Within MACE-MPA-0 (machine-learned potential), NiCoRuSi6 (P3m1) (remark: without LO-TO splitting) is found to have a highest zone-center phonon of 358 cm-1. Within DFT-PBE, zinc-blende SiC (remark: doubtful: it includes the strain energy of another functional's geometry) is found to have an energy relative to the R3m structure of -0.21 meV/atom. CoPtAl2 (P4/mmm) (+2% biaxial strain in the (001) plane) was studied in RPBE, where its density of states within about 0.2 eV of the Fermi level equals 0.341 states/eV per atom, its mean Fermi velocity equals 6.598 10⁵ m/s, its spin polarisation near the Fermi level equals 31.10 % and its largest spin moment on one atom equals 0.761 μB. Within DFT-PBEsol, Zr4CP4 (I4/mmm) (biaxial ε∥ = +1.5%, (001) plane) (remark: without LO-TO splitting) is found to have a highest zone-center phonon of 402 cm-1. Within DFT-PBEsol, Pb3C2Ge (P3m1) is found to have a density of 8.874 g/cm³, a mean distance to the nearest neighbour of 2.363 Å, a lattice constant a of 3.909 Å, a lattice constant c of 10.16 Å and a mean distance from the Pb site to its first shell of neighbours of 2.343 Å. La2O3 (P-4m2) (on the lattice of Gd2O3) was studied in PET-OMat-S (machine-learned potential), where its elastic constant C11 equals 224.1 GPa, its elastic constant C12 equals 111.1 GPa, its elastic constant C13 equals 101.6 GPa, its elastic constant C33 equals 202.8 GPa and its elastic constant C44 equals -14.55 GPa. GeTiO4 (P-421m) was studied in DFT-PBE, where its hole mass (harmonic mean over directions) equals 1.773 m_e. ZnHg2Pd (Pmm2) was studied in revPBE, where its density of states within about 0.2 eV of the Fermi level equals 0.364 states/eV per atom and its mean Fermi velocity equals 8.691 10⁵ m/s. PtSn2Te6 (P-3m1) was studied in DFT-HSE06, where its calculated band gap equals 0.00 eV. Within LAK, Nb2Ti2HfN5 (R3m) (remark: doubtful: it includes the strain energy of another functional's geometry) is found to have a formation energy of -1.51 eV/atom. Within SevenNet-l3i5 (machine-learned potential), AgCuSn2 (Pmma) is found to have a volume of 21.6 Å³/atom. cubic SrHfO3 (Pm-3m) was studied in PET-OMAD-S (machine-learned potential), where its shear modulus (Hill average) equals 99.22 GPa, its Young's modulus (Hill average) equals 248.8 GPa, its elastic constant C11 equals 355.2 GPa, its elastic constant C12 equals 74.99 GPa, its elastic constant C44 equals 78.53 GPa and its Poisson's ratio (Hill average) equals 0.254. When SrHfO3 (Pnma) is measured, the Young's modulus is 219.8 GPa (polycrystal). When SrHfO3 (orthorhombic perovskite, Pnma) is measured, the shear modulus is 87.9 GPa (ceramic, 298 K, 91% dense, ultrasonic pulse-echo). Within DFT-r2SCAN, KBSi2O6 (P212121) (-3% uniaxial strain along [001]) is found to have an electron effective mass of 0.52 m_e. TaAlO4 (P-4m2) was studied in DFT-PBE, where its calculated band gap equals 3.18 eV. Within DFT-PBEsol, Hf2Ti4C3N3 (Cm) is found to have a formation energy of -1.44 eV/atom. Within SevenNet-l3i5+D3(BJ) (machine-learned potential), GaInCu2O4 (P-3m1) is found to have a bulk modulus of 148 GPa. Within DFT (LDA), Zn4GeSi3N8 (P-4) (remark: doubtful) is found to have a hole mass (harmonic mean over directions) of 0.744 m_e. Within DFT (LDA), Ti2SrBaO6 (Fm-3m) is found to have a calculated smallest direct gap of 1.815 eV. When Ti2SrBaO6 (alloy, Pm-3m) is measured, the smallest direct gap is 3.96 eV (film, optical transmittance). GeBi4Te7 (P-3m1) (at 2 GPa) was studied in DFT (LDA), where its electron effective mass equals 0.10 m_e. Measurements on GeBi4Te7 (P-3m1) find an electron mass of 0.27 m_e (298 K, conductivity mass, strongly degenerate n-type, plasma-edge reflectivity). Within DFT-PBEsol, Ga6AlN3As4 (R3m) (+2% biaxial strain in the (0001) plane, other dimensions held) is found to have an energy relative to the unstrained cell of 8.389 meV/atom and a mean in-plane stress, positive in tension of 3.709 GPa. A sheet of GeBi2SeTe3 was studied in HSE06@PBE (remark: doubtful: the step to a band edge, which was taken from another method's bands, may not hold here), where its calculated band gap equals 0.60 eV. ordered In0.5Ga0.5N (P3m1) was studied in CHGNet 0.3.0 (machine-learned potential), where its bulk modulus equals 127 GPa. rutile VO2 (initially P21/c) was studied in MS2, where its magnetic moment equals 0.33 μB/atom. Within DFT-PBEsol, LaB6 (Pm-3m) is found to have a Poisson's ratio (Hill average) of 0.206, a longitudinal speed of sound in a polycrystal of 8.622 km/s, a transverse speed of sound in a polycrystal of 5.244 km/s and an elastic Debye temperature of 798.8 K. Measurements on it find a Poisson's ratio of 0.2 and a Debye temperature of 468 K (from resistivity below 300 K, all phonon modes considered). Within DFT-r2SCAN, a sheet of CrCl3 (on the lattice of CrBr3) is found to have a largest spin moment on one atom of 3.010 μB. Within PBE+D3(BJ), Hf3Se2S4 (P-1) is found to have a hole mass (harmonic mean over directions) of 0.533 m_e. Within DFT-r2SCAN, TaNb4N5 (P-6m2) (-1% uniaxial strain along [11-20]) is found to have a density of states within about 0.2 eV of the Fermi level of 0.064 states/eV per atom, an energy relative to the unstrained cell of 1.874 meV/atom and a uniaxial stress, positive in tension of -5.462 GPa. InAlSb2 (P-4m2) (+2.4% uniaxial strain along [001]) was studied in PBE0, where its calculated band gap equals 1.83 eV. Ni6CSi2 (P-62m) was studied in PET-OMat-S (machine-learned potential), where its volume equals 10.2 Å³/atom. InMnNi2 (Fm-3m) (biaxial ε∥ = -2.4%, (001) plane) was studied in DFT-PBE, where its density equals 8.634 g/cm³, its mean distance to the nearest neighbour equals 2.620 Å, its shortest distance from In to its first shell of neighbours equals 2.620 Å, its longest distance from In to its first shell of neighbours equals 2.620 Å and its strain normal to the (001) plane equals 4.683 %. CaSrRb2Br6 (P21/c) was studied in PBE+D3(BJ), where its calculated smallest direct gap equals 4.494 eV. WNbTe4 (P-6m2) was studied in DFT-r2SCAN, where its density of states within about 0.2 eV of the Fermi level equals 0.528 states/eV per atom.